Simulation summary

PBE+D3(BJ) run on CuSnO2 [P4mm], sheet, 3 layers finished: cleavage energy = 0.40 J/m²
PET-OMat-S (machine-learned potential) run on Rb4MoSeS3 [R3m] finished: transverse speed of sound in a polycrystal = 1.462 km/s, elastic Debye temperature = 147.7 K
SevenNet-0 (machine-learned potential) run on zinc-blende AlAs [F-43m] finished: volume = 23.5 Å³ per atom [experimental value: volume 22.67 Å³/atom (diffraction)]
rev-vdW-DF2 run on GaS [R-3m], 2D sheet, 2 monolayers finished: cleavage energy = 0.27 J/m²
PBEsol run on SrSnP [P4/nmm] finished: lattice constant a = 4.325 Å, lattice constant c = 8.890 Å, density = 4.740 g/cm³, mean distance to the nearest neighbour = 2.644 Å, shortest distance between two atoms = 2.458 Å [experimental value: a = 4.345, c = 8.942 Å (NbCrN type)]
PET-OMat-S (machine-learned potential) run on TiNi3Al2(11-20) surface [P-3m1], 6.1 Å thick film finished: surface energy = 1.64 J/m²
HSE06 run on half-Heusler ScPdSb [F-43m], (110) surface, 4.4 Å film finished: ionization potential = 4.13 eV
PBE run on YInN2 [R-3m], (11-20) surface, 6.9 Å film finished: electron affinity = 3.59 eV
RPBE run on CoFe(010) surface [Cmmm], 4.0 Å thick film finished: density of states within about 0.2 eV of the Fermi level = 0.749 states/eV per atom, spin polarisation near the Fermi level = -65.58 %, largest spin moment on one atom = 2.945 μB
PBEsol run on Au, neutral H at an interstitial site, periodic cell with 27 atoms finished: largest shift of a host atom = 0.094 Å
PET-OMAD-S (machine-learned potential) run on SrZrAl2Ge2 [Imm2] finished: lowest optical phonon at the zone centre (negative if imaginary) = 34.77 cm⁻¹
TPSS run on Cu [Fm-3m] finished: density of states within about 0.4 eV of the Fermi level = 0.332 states/eV per atom
PBE run on Ti2OS2 [P-6m2], (11-20) surface, 5.0 Å film finished: calculated band gap = 0.00 eV
HSE06 run on PtTe2, P atom occupying a Te lattice site in a sheet, 4.17% P-doped finished: electron affinity = 4.41 eV
MACE-MPA-0 (machine-learned potential) run on Ti2RuAl [P4/mmm] finished: elastic constant C44 = 69.19 GPa, Poisson's ratio (Hill average) = 0.333, longitudinal speed of sound in a polycrystal = 5.549 km/s, transverse speed of sound in a polycrystal = 2.775 km/s, elastic Debye temperature = 374.6 K
PBEsol run on Ga2Sc3N5 [C2/m] finished: lattice constant a = 9.690 Å, lattice constant b = 4.438 Å, lattice constant c = 6.796 Å, density = 5.402 g/cm³, mean distance to the nearest neighbour = 2.114 Å, mean distance from Ga to its 6 nearest neighbours = 2.175 Å
PBEsol run on NiSi [Pmmn], (010) surface, 9.8 Å film finished: density of states within about 0.2 eV of the Fermi level = 0.362 states/eV per atom
PBEsol run on ScIn2AlO6 [R3], Pb substituting for Sc, 1 in 4 finished: largest spin moment on one atom = 0.196 μB
HSE06 run on CrGeTe2, (10-10)-oriented film, with a thickness of about 11 Å, orientation given in the ordered crystal's own axes finished: net magnetic moment = 1.00 μB per atom
HSEsol run on In2AsSb [P3m1], (11-20) surface, 4.5 Å film finished: calculated band gap = 2.15 eV [experimental value: InAs0.50Sb0.50 (alloy, zinc blende, F-43m): band gap 0.11 eV (film, 5 K, magneto-infrared transmission)]
LDA run on BaSi2(11-20) surface [P6/mmm], 4.1 Å thick film finished: density of states within about 0.2 eV of the Fermi level = 0.389 states/eV per atom
PET-MAD-S 1.6 (machine-learned potential) run on Cd3HgSeTe3 [R3m] finished: bulk modulus = 40 GPa
MACE-MPA-0 (machine-learned potential) run on alpha-TeO2(001) surface, 5.6 Å thick film finished: surface energy = 0.72 J/m²
PBEsol run on half-Heusler HfPtGe finished: volume = 19.0 Å³ per atom